Simulation summary

We ran r2SCAN+U on orthorhombic Nb<sub>2</sub>Ti<sub>5</sub>O<sub>14</sub> (Cmm2, orthorhombic) and found that its maximum atomic magnetic moment μ<sub>max</sub> is 0.64 Bohr magnetons.
We ran r2SCAN on Gd2Ru2O7 (Fd-3m) (remark: the magnetic order is undecided) and found that its maximum atomic magnetic moment μ<sub>max</sub> is 6.83 Bohr magnetons and its μ<sub>0M</sub> is 0.00 T.
We ran r2SCAN+U+rVV10 on 3R-FeCuO<sub>2</sub> and found that its maximum atomic magnetic moment μ<sub>max</sub> is 4.00 Bohr magnetons, its μ<sub>0M</sub> is 0.00 T and its min(E<sub>non</sub>-FM) − E<sub>FM</sub> is -10.6 meV per magnetic atom. Experimentally, it has an ordered moment of 4.4 μB (for Fe, by neutron diffraction) and a saturation moment per atom of 1.25 μB (delafossite, rhombohedral, powder, in a saturating field, 8 K, pulsed-field magnetization).
We ran HSE06 on monoclinic In<sub>2</sub>FeLi<sub>3</sub>O<sub>6</sub> (C2/m, monoclinic) and found that its maximum atomic magnetic moment μ<sub>max</sub> is 4.06 Bohr magnetons, its μ<sub>0M</sub> is 0.00 T and its min(E<sub>non</sub>-FM) − E<sub>FM</sub> is -2 meV per magnetic atom.
When orthorhombic CrErO<sub>3</sub> (Pnma, orthorhombic) is calculated with r2SCAN+U (remark: 4f moments left out), the maximum atomic magnetic moment μ<sub>max</sub> is 2.37 Bohr magnetons, the μ<sub>0M</sub> is 0.00 T and the min(E<sub>non</sub>-FM) − E<sub>FM</sub> is -22 meV per magnetic atom. When it is measured, the ordered moment is 5.2 μB (for Er, 4.2 K).
When cubic InCu<sub>6</sub>O<sub>8</sub> (Fm-3m, cubic) is calculated with r2SCAN, the maximum atomic magnetic moment μ<sub>max</sub> is 0.54 Bohr magnetons, the μ<sub>0M</sub> is 0.05 T, the spin polarization ratio at the Fermi energy (absolute value) is 4 % and the min(E<sub>non</sub>-FM) − E<sub>FM</sub> is -44 meV per magnetic atom.
When tetragonal spinel Mn<sub>3</sub>O<sub>4</sub> is calculated with r2SCAN, the maximum atomic magnetic moment μ<sub>max</sub> is 3.91 Bohr magnetons, the μ<sub>0M</sub> is 0.00 T and the min(E<sub>non</sub>-FM) − E<sub>FM</sub> is -84 meV per magnetic atom. In the lab, it shows an ordered moment of 4.65 μB (for Mn, the largest, on the Mn²⁺ site, at 4.2 K, by neutron diffraction) and a saturation magnetisation of 0.274 T (body-centred tetragonal, 0 K).
We ran r2SCAN on orthorhombic MnVP (Pnma, orthorhombic) and found that its maximum atomic magnetic moment μ<sub>max</sub> is 2.21 Bohr magnetons, its μ<sub>0M</sub> is 0.00 T, its spin polarization ratio at the Fermi energy (absolute value) is 0.00 % and its min(E<sub>non</sub>-FM) − E<sub>FM</sub> is -71 meV per magnetic atom.
When HfVO4 (C2/m) is calculated with r2SCAN (remark: the magnetic order is undecided), the maximum atomic magnetic moment μ<sub>max</sub> is 0.72 Bohr magnetons, the μ<sub>0M</sub> is 0.00 T and the min(E<sub>non</sub>-FM) − E<sub>FM</sub> is 0.0 meV per magnetic atom.
When φ-Al<sub>10</sub>Mn<sub>3</sub> is calculated with r2SCAN, the maximum atomic magnetic moment μ<sub>max</sub> is 2.35 Bohr magnetons, the μ<sub>0M</sub> is 0.00 T, the spin polarization ratio at the Fermi energy (absolute value) is 0.00 % and the min(E<sub>non</sub>-FM) − E<sub>FM</sub> is -35 meV per magnetic atom.
We ran r2SCAN+U on orthorhombic K<sub>2</sub>CuC<sub>2</sub>O<sub>6</sub> (Fdd2, orthorhombic) and found that its maximum atomic magnetic moment μ<sub>max</sub> is 0.69 Bohr magnetons, its μ<sub>0M</sub> is 0.08 T and its min(E<sub>non</sub>-FM) − E<sub>FM</sub> is 1 meV per magnetic atom.
When cubic FeCu<sub>6</sub>O<sub>8</sub> (Fm-3m, cubic) is calculated with r2SCAN+U+rVV10 (remark: the magnetic order is undecided), the maximum atomic magnetic moment μ<sub>max</sub> is 4.07 Bohr magnetons, the μ<sub>0M</sub> is 0.25 T, the spin polarization ratio at the Fermi energy (absolute value) is 67 % and the min(E<sub>non</sub>-FM) − E<sub>FM</sub> is -38.1 meV per magnetic atom.